Crystal	Symmetry	Case	measured	Functional	V/N [Å3/atom]
BiAlS3	P21/m, #11	-	-	PBEsol	23.0
CdZnSe2	P3m1	-	-	optB88-vdW	27.0
WTiC2	P-6m2	-	-	PET-OMat-S (machine-learned potential)	12.1
MnFe5Ni6	P4/mmm, #123	-	-	MEAM (force field)	11.5
ordered Cd0.5Zn0.5S	P3m1, #156	+1% equibiaxial strain in (0001)	-	PBEsol	22.2
IrPtGeSi	Pmn21	-	-	PBEsol	15.1
HfMo2N3	P63/mmc, #194	-	-	SevenNet-l3i5 (machine-learned potential)	11.0
Ce3ZrO8	P4/mmm, #123	input structure in space group P-4m2	-	SevenNet-0+D3(BJ) (machine-learned potential)	12.8
ordered AuGaSe1.5Te0.5	P3m1, #156	-	-	PBE+D3(BJ)	25.5
NbWSSe3	P3m1, #156	-3% equibiaxial strain in (0001)	-	PBE+D3(BJ)	18.9
Bi2Pd	I4/mmm, #139	-	volume 24.46 Å³/atom (diffraction)	MACE-MPA-0 (machine-learned potential)	25.5
TaNbC	P3m1, #156	uniaxially strained by -1.2% along [1-100]	-	PET-OMAD-S (machine-learned potential)	13.6
NbW2PdSi5	Cm, #8	-	-	PET-OMat-S (machine-learned potential)	14.5
ordered In0.25Ga0.75Se0.75S0.25	P3m1, #156	+1% equibiaxial strain in (0001)	-	r2SCAN+rVV10	25.2
CdSnZn2O4	Imm2, #44	at a pressure of 5 GPa	-	PBEsol+D3	13.0
LaCN2Cl	P21/m, #11	-	volume 15.92 Å³/atom (diffraction)	PBEsol	15.5
MgZnO2	P3m1	+1.5% uniaxial strain along [0001]	-	PBEsol	11.9
ZnO (zinc oxide)	P42/mnm, #136	-	ZnO (P63mc): volume 11.90 Å³/atom (293 K, diffraction)	LDA	11.9
LaLuTa2O8	C2, #5	-	-	MACE-MPA-0 (machine-learned potential)	13.0
In3GaAl2N6	P3m1	+1.2% biaxial strain in the (11-20) plane	-	PET-OMat-S (machine-learned potential)	13.7
Pt7Rh	P4/mmm, #123	-	-	MACE-MPA-0 (machine-learned potential)	15.8
SnO2 (tin dioxide)	P6222, #180	-	SnO2 (P42/mnm): volume 11.91 Å³/atom (diffraction)	LDA	21.8
marcasite-type cobalt diantimonide	-	-2% equibiaxial strain in (010)	-	MACE-MPA-0 (machine-learned potential)	20.2
Ga3PAs2	P3m1, #156	uniaxially strained by -1% along [1-100]	-	GFN1-xTB (tight binding)	23.3